Calculated properties

TaNb$_{2}$ (Fd$\bar{3}$m, No. 227) by r2SCAN meta-GGA (remark: without LO-TO splitting) => highest-frequency Γ mode without LO–TO splitting 352 cm^-1
AlB2-type vanadium diboride (P6/mmm, No. 191), at 5 GPa by PET-OMAD-S (machine-learned potential) (remark: without LO-TO splitting) => highest-frequency Γ mode without LO–TO splitting 951 cm^-1
Heusler ZrNi$_{2}$In (Fm$\bar{3}$m, No. 225) by DFT (PBEsol) (remark: without LO-TO splitting) => highest-frequency Γ mode without LO–TO splitting 202 cm^-1
hexagonal lanthanum oxysulfide by DFT (PBEsol) (remark: without LO-TO splitting) => highest-frequency Γ mode without LO–TO splitting 404 cm^-1
CsCl-type CaPd by DFT (PBEsol) (remark: without LO-TO splitting) => highest-frequency Γ mode without LO–TO splitting 162 cm^-1
InAlO3 (R3m) by PET-OMAD-S+D3(BJ) (machine-learned potential) (remark: without LO-TO splitting) => highest-frequency Γ mode without LO–TO splitting 655 cm^-1
TaNbN2 (P-6m2) by r2SCAN meta-GGA (remark: without LO-TO splitting) => highest-frequency Γ mode without LO–TO splitting 622 cm^-1
RuCu$_{2}$Al (Fm$\bar{3}$m, No. 225) by DFT (PBEsol) (remark: without LO-TO splitting) => highest-frequency Γ mode without LO–TO splitting 277 cm^-1
perovskite-type YRh3B (Pm-3m) by PET-OMAD-S (machine-learned potential) (remark: without LO-TO splitting) => highest-frequency Γ mode without LO–TO splitting 529 cm^-1
cristobalite-type BAsO4 (I-4) by DFT (PBEsol) (remark: without LO-TO splitting) => highest-frequency Γ mode without LO–TO splitting 938 cm^-1
A15 Ta$_{3}$Au (Pm$\bar{3}$n, No. 223) by DFT (PBEsol) (remark: without LO-TO splitting) => highest-frequency Γ mode without LO–TO splitting 209 cm^-1
B1 cesium iodide by DFT (PBEsol) (remark: without LO-TO splitting) => highest-frequency Γ mode without LO–TO splitting 62 cm^-1 [observed: CsI (Pm-3m): highest zone-centre phonon 63.7 cm⁻¹ (give or take 1.7)]
CdZnS$_{2}$ (R3m, No. 160) by PET-OMAD-S (machine-learned potential) (remark: without LO-TO splitting) => highest-frequency Γ mode without LO–TO splitting 322 cm^-1
AlB2-type yttrium diboride by DFT (PBEsol) (remark: without LO-TO splitting) => highest-frequency Γ mode without LO–TO splitting 624 cm^-1
CuAl$_{3}$ (P4/mmm, No. 123) by DFT (PBEsol) (remark: without LO-TO splitting) => highest-frequency Γ mode without LO–TO splitting 289 cm^-1
YTlTe$_{2}$ (R$\bar{3}$m, No. 166) by DFT (PBEsol) (remark: without LO-TO splitting) => highest-frequency Γ mode without LO–TO splitting 175 cm^-1
InAl$_{2}$P$_{2}$As (P3m1, No. 156) by DFT (PBEsol) (remark: without LO-TO splitting) => highest-frequency Γ mode without LO–TO splitting 416 cm^-1
cristobalite-like boron phosphate by DFT (PBEsol) (remark: without LO-TO splitting) => highest-frequency Γ mode without LO–TO splitting 1098 cm^-1
InB$_{3}$P$_{4}$ (P$\bar{4}$m2, No. 115) by GFN1-xTB (tight binding) (remark: without LO-TO splitting) => highest-frequency Γ mode without LO–TO splitting 707 cm^-1
Al3BN2P2 (P-4m2) by MACE-MPA-0+D3(BJ) (machine-learned potential) (remark: without LO-TO splitting) => highest-frequency Γ mode without LO–TO splitting 640 cm^-1
AlBAs$_{2}$ (R3m, No. 160) by DFT (PBEsol) (remark: without LO-TO splitting) => highest-frequency Γ mode without LO–TO splitting 632 cm^-1
AuCu3-type LuPd$_{3}$ by DFT (PBEsol) (remark: without LO-TO splitting) => highest-frequency Γ mode without LO–TO splitting 183 cm^-1
cubic BaF2 (Fm-3m) by DFT (PBEsol) (remark: without LO-TO splitting) => highest-frequency Γ mode without LO–TO splitting 245 cm^-1 [observed: highest zone-centre phonon 240.9 cm⁻¹ (fluorite, single crystal, 300 K, Raman spectroscopy)]
fergusonite lanthanum niobate, at 12 GPa by DFT (PBEsol) (remark: without LO-TO splitting) => highest-frequency Γ mode without LO–TO splitting 810 cm^-1 [observed: LaNbO4 (monoclinic fergusonite, C2/c) at ambient pressure: highest zone-centre phonon 803.4 cm⁻¹ (powder, 300 K, Raman spectroscopy)]
WRu2Al (Fm-3m) by DFT (PBEsol) (remark: without LO-TO splitting) => highest-frequency Γ mode without LO–TO splitting 315 cm^-1
InGaNSb (R3m, No. 160) by DFT (PBEsol) (remark: without LO-TO splitting) => highest-frequency Γ mode without LO–TO splitting 540 cm^-1
WGeTi (I4mm, No. 107) by DFT (PBEsol) (remark: without LO-TO splitting) => highest-frequency Γ mode without LO–TO splitting 290 cm^-1
TaCoNiAl (P4mm, No. 99) by r2SCAN meta-GGA (remark: without LO-TO splitting) => highest-frequency Γ mode without LO–TO splitting 345 cm^-1
B2 BePd by DFT (PBEsol) (remark: without LO-TO splitting) => highest-frequency Γ mode without LO–TO splitting 382 cm^-1
AlB2-type TiB2 (P6/mmm) by r2SCAN meta-GGA (remark: without LO-TO splitting) => highest-frequency Γ mode without LO–TO splitting 893 cm^-1
L10 PdHg by DFT (PBEsol) (remark: without LO-TO splitting) => highest-frequency Γ mode without LO–TO splitting 167 cm^-1
GaAl$_{2}$P$_{2}$As (I$\bar{4}$m2, No. 119) by DFT (PBEsol) (remark: without LO-TO splitting) => highest-frequency Γ mode without LO–TO splitting 437 cm^-1